First-principles data

Task: estimate the RPA result for orthorhombic Ba2SiO4 (r²SCAN-relaxed geometry).
Answer: cohesive energy 5.86 eV per atom

Task: estimate the PET-OMATPES (a learned potential that was trained on r²SCAN), at its own relaxed structure and not DFT's result for LaB4 (space group P4/mbm).
Answer: volume 11 Å³/atom
When LaB4 (P4/mbm) is measured, the volume is 11.21 Å³/atom (diffraction).

Q: What does BLYP give for Li3NiCoMnO6 (space group C2) (remark: without LO-TO splitting)?
A: The top optical phonon is 558 cm-1.

Task: estimate the r²SCAN result for HfRh (space group Pm-3m).
Answer: cohesive energy 6.82 eV per atom

Task: estimate the rVV10 result for AlSb (space group F-43m).
Answer: bulk modulus 49 GPa
Measurements on AlSb (F-43m) find a bulk modulus of 58.1 GPa.

Q: What does GGA-PBEsol give for BaFe2Se3 (space group Pnma)?
A: The volume is 22 Å³/atom.
When it is measured, the volume is 24.50 Å³/atom (5 K, diffraction).

Task: estimate the BEEF-vdW result for KV2O4(IO3)3 (space group Ima2).
Answer: lattice constant a 13.941 Å, lattice constant b 10.720 Å and lattice constant c 8.369 Å
In the lab, KV2O4(IO3)3 (Ima2) shows a = 14.136, b = 10.201, c = 8.064 Å (293 K, diffraction, on the paper's own axes).

Task: estimate the revPBE result for delta-TiH2.
Answer: energy of formation -0.4 eV/atom
Experimentally, TiH2 (Fm-3m) has a formation enthalpy of -130.3 kJ/mol (reaction calorimetry with H2 gas at 323 K).

Q: What does CAM-B3LYP give for La4Cu6MnS10 (space group P-1) (r²SCAN-relaxed geometry)?
A: The theoretical band gap is 5.3 eV.

Q: What does r²SCAN0 give for jeppeite (K2Ti6O13) (space group C2/m)?
A: The theoretical least direct gap is 5.72 eV.
Experiment gives it a band gap of 3.5 eV (powder).

Q: What does MS2 give for 3R-InSe?
A: The energy of formation is -0.5 eV/atom.
Measurements on InSe (R3m) find a formation enthalpy of -118 kJ/mol (rhombohedral, 298 K).

Q: What does BLYP give for NaAl11O17 (space group P63/mmc)?
A: The theoretical least direct gap is 4.57 eV.
Experiment gives NaAl11O17 (P63/mmc) a band gap of 6.0 eV (β-alumina).

Task: estimate the SCAN result for chalcopyrite CdSiP2.
Answer: elastic constant C33 115 GPa, elastic constant C44 59.4 GPa and elastic constant C66 56.1 GPa

Q: What does rVV10 give for B6P (space group R-3m)?
A: The lattice constant a is 6.000 Å and the lattice constant c is 11.860 Å.
When it is measured, a = 5.984, c = 11.85 Å (rhombohedral).

Task: estimate the HSE result for SbAs (space group R3m).
Answer: volume 26 Å³/atom
Experiment gives SbAs (R-3m) a volume of 25.35 Å³/atom (diffraction).

Task: estimate the LAK result for AuCu3-type LuPt3.
Answer: net moment 0.0 μB/atom